Simulation summary

At the rev-vdW-DF2 level, tetragonal FeTe shows a formation energy per atom of -0.03 eV atom⁻¹.
According to optB86b-vdW, B2 GaRu has a formation energy per atom of -0.26 eV atom⁻¹. Experiment gives GaRu (Pm-3m) a formation enthalpy of -70.8 kJ/mol, or -0.367 eV per atom (give or take 0.024, by direct synthesis calorimetry).
At the DFT (PBE) level, NbTbBa₂O₆ in I4/m shows a formation energy per atom of -3.08 eV atom⁻¹.
At the r2SCAN, corrected for spin-orbit coupling level, SnGaKSe₄ in I222 shows a formation energy per atom of -0.84 eV atom⁻¹.
According to HSE06 hybrid DFT, GaCl₃ in C2/m has a formation energy per atom of -1.23 eV atom⁻¹. Experiment gives it a formation enthalpy of -525 kJ/mol (298 K, thermochemical tables).
According to RPBE, Mn5Si3-type Y₅Si₃ has a formation energy per atom of -0.71 eV atom⁻¹.
According to revPBE+D3, Al₂CuO₄ spinel has a formation energy per atom of -2.17 eV atom⁻¹. Experiment gives it a formation enthalpy of -1824 kJ/mol, or -2.701 eV/atom (powder, DSC of the reaction with CO).
According to BLYP, Lu5Si3 in P63/mcm has a formation energy per atom of -0.59 eV atom⁻¹.
According to r2SCAN meta-GGA, CrLiGe₂O₆ pyroxene has a formation energy per atom of -2.06 eV atom⁻¹.
At the revPBE level, Cr3B4 in Immm shows a formation energy per atom of -0.45 eV atom⁻¹. In experiments on Cr3B4 (Immm), the formation enthalpy is -0.4163 eV/atom (orthorhombic, 298 K).
According to HSEsol, lawsonite (CaAl₂Si₂O₇(OH)₂·H₂O) in Cmcm has a formation energy per atom of -2.55 eV atom⁻¹. Experiment gives CaAl2Si2O7(OH)2·H2O (Cmcm) a formation enthalpy of -4858.5 kJ/mol for CaAl2Si2O8(H2O)2 (lawsonite).
According to DFT (PBE), K₂O₂ in Cmce has a formation energy per atom of -1.05 eV atom⁻¹. Experiment gives K2O2 (Cmce) a formation enthalpy of -496 kJ/mol (298 K).